Calculated properties

Ga2 O4 Pb1 (space group Ama2, no. 40) / r²SCAN / mean atomic volume 15.2 Å^3/atom; vs measured: volume = 15.07 Å³/atom (diffraction)
Ba1 O6 Sr1 Te2 (space group P1, no. 1) / r²SCAN / mean atomic volume 18.6 Å^3/atom
KSrNi2P2 (space group P-3m1) / r²SCAN / mean atomic volume 20.7 Å^3/atom
C1 Fe2 Si1 U1 (space group Cmcm, no. 63) / GGA-PBEsol / mean atomic volume 12.5 Å^3/atom
In1 Mg3 Sb3 (space group P63mc, no. 186) / r²SCAN / mean atomic volume 29.2 Å^3/atom
La1 Pd2 Si2 (space group I4/mmm, no. 139) / GGA-PBEsol / mean atomic volume 17.8 Å^3/atom
Sb2 Sc1 Y2 Zr1 (space group P-4m2, no. 115) / r²SCAN / mean atomic volume 25.6 Å^3/atom
B3 Ca3 La2 O12 Y1 (space group C2, no. 5) / r²SCAN / mean atomic volume 13.2 Å^3/atom
Al6 Re1 (space group Cmcm, no. 63) / GGA-PBE / mean atomic volume 16.4 Å^3/atom
PaGa3 (space group I4/mmm) / r²SCAN / mean atomic volume 19.8 Å^3/atom
Lu1 P2 Pt2 Sr1 (space group P-3m1, no. 164) / r²SCAN / mean atomic volume 20.1 Å^3/atom
Ca1 La3 N3 O1 (space group R3m, no. 160) / r2SCAN+rVV10 / mean atomic volume 17.5 Å^3/atom
Sc1 Zn2 (space group Imma, no. 74) / r²SCAN / mean atomic volume 17.1 Å^3/atom
Li3Pt3H4 (space group P-3m1) / r²SCAN / mean atomic volume 9.6 Å^3/atom
Rb3Au7 (space group Cmmm) / GGA-PBEsol / mean atomic volume 26.8 Å^3/atom; vs measured: volume = 26.86 Å³/atom (diffraction)
Au1 Cs1 K1 (space group Cmcm, no. 63) / r²SCAN / mean atomic volume 50.2 Å^3/atom